- SrNiSb2O6 [R3]: r²SCAN volume per atom 14.5 Å³ per atom
- Ca2ScIn3O8 [Cm]: HSE volume per atom 12.4 Å³ per atom
- tetragonal ScBiTe [P4/nmm]: PET-OMAD-S (machine-learned potential) volume per atom 26.4 Å³ per atom
- Y12AlSn3 [P4/mmm]: GGA-PBEsol volume per atom 26.6 Å³ per atom
- Ba2Zn2Ge [C2/c]: HSE volume per atom 29.7 Å³ per atom
- rhombohedral Co₄NiCu₃ [R3̄m], +0.5% (101̄0) biaxial strain: GGA-PBEsol volume per atom 10.8 Å³ per atom
- Mo6Ni7 [R-3m], +1% uniaxial strain along [1-100]: r²SCAN volume per atom 12.7 Å³ per atom
- hcp Zn [P6₃/mmc]: MS2 volume per atom 14.0 Å³ per atom; vs experimental value: volume = 15.21 Å³/atom (diffraction)
- tetragonal Cu₉In₂Ge [P4/mmm], -1% (110) biaxial strain: GGA-PBEsol volume per atom 13.0 Å³ per atom
- monoclinic Ba₂SrTi₃O₉ [Cm]: vdW-DF-C09 volume per atom 12.5 Å³ per atom
- tetragonal WNi₄ [I4/m]: r²SCAN volume per atom 11.4 Å³ per atom; vs experimental value: volume = 11.67 Å³/atom (diffraction)
- BaPb2P2O8 [R3m]: GGA-PBEsol volume per atom 13.9 Å³ per atom